DFT results

Co3Ni3Sb2 (space group P4mm, no. 99), +0.5% uniaxial strain parallel to [100] / DFT (PBEsol) / magnetic moment per atom 0.14 μ_B/atom
Lu6Fe7Cu16 (space group Fm-3m, no. 225) / DFT (PBE) / magnetic moment per atom 0.54 μ_B/atom
PtCo3SiS2 (space group R-3m) / DFT (PBE) / magnetic moment per atom 0.38 μ_B/atom
Rb2Co6O7 (space group Pnnm) / PBE+U / magnetic moment per atom 0.00 μ_B/atom
BaVO3 (space group P1) / PBE+U / magnetic moment per atom 0.20 μ_B/atom
Sr2GaMnO5F (space group Pmmm, no. 47), +1.5% [100]/[001] shear strain / r2SCAN meta-GGA (remark: not the ground state) / magnetic moment per atom 0.30 μ_B/atom
BaSrMn2O6 (space group P-6m2, no. 187), ferromagnetic (0001) planes stacked antiferromagnetically / MS2 / magnetic moment per atom 0.00 μ_B/atom
WVO4 (space group Cmmm, no. 65), ferromagnetic (110) planes stacked antiferromagnetically / vdW-DF2 / magnetic moment per atom 0.00 μ_B/atom
RhCo (space group P-6m2, no. 187) / MS2 / magnetic moment per atom 1.29 μ_B/atom
cubic Mn3Ga (space group Fm-3m), spins ferromagnetic / DFT-LDA / magnetic moment per atom 0.00 μ_B/atom [expt.: Mn3Ga (cubic D0_3, Fm-3m): saturation moment per atom = 0.133 μB (film, 300 K, on V-buffered MgO, possible atomic disorder)]
calcite-type VBO3, ferromagnetically ordered / WC / magnetic moment per atom 0.40 μ_B/atom [expt.: VBO3 (R-3c): net moment = 0.362 μB/atom (from static magnetisation)]
AlFeO3 (space group R3c) / SCAN (remark: not the ground state) / magnetic moment per atom 1.00 μ_B/atom [expt.: AlFeO3 (orthorhombic, Pna21): saturation moment per atom = 0.08 μB (powder, approximate, spontaneous magnetization per Fe)]